Compound	Space group	System	Method	Average volume per atom [Å3/atom]	observed
tetragonal YIn2AlN4	I4/mmm, #139	-	PBE	12.5	-
Pt3PdGeSi3	Pm	+1.5% biaxial strain in the (100) plane	SevenNet-0 (machine-learned potential)	15.9	-
beta-tin Si	I41/amd	-	r2SCAN+rVV10	15.2	Si (Fd-3m): volume 20.02 Å³/atom (298 K, diffraction)
rhombohedral BaCaF4	R-3m, #166	(0001)-plane biaxial strain: +1%	PBE	17.5	-
Cs3SbAsI9	P3m1	-	PET-OMat-S (machine-learned potential)	47.9	-
rocksalt vanadium mononitride	Fm-3m, #225	-	LAK	8.9	volume 8.79 Å³/atom (diffraction)
trigonal MgCd3Sn2O6	P3m1, #156	-	WC	16.5	-
Hf2TiC3	P-3m1	-	r²SCAN	11.8	-
trigonal ZrSe2 (zirconium diselenide)	P-3m1, #164	-	LDA	23.4	-
monoclinic Ga3AlO6	Cm, #8	(001)-plane biaxial strain: -0.8%	PBEsol	10.2	-
trigonal YLuAl2O6	P-3m1, #164	(0001)-plane biaxial strain: -2.4%	MACE-MPA-0 (machine-learned potential)	11.5	-
monoclinic PdPt2NiSi4	Pm, #6	under 4 GPa pressure	PET-MAD-S 1.6 (machine-learned potential)	13.9	-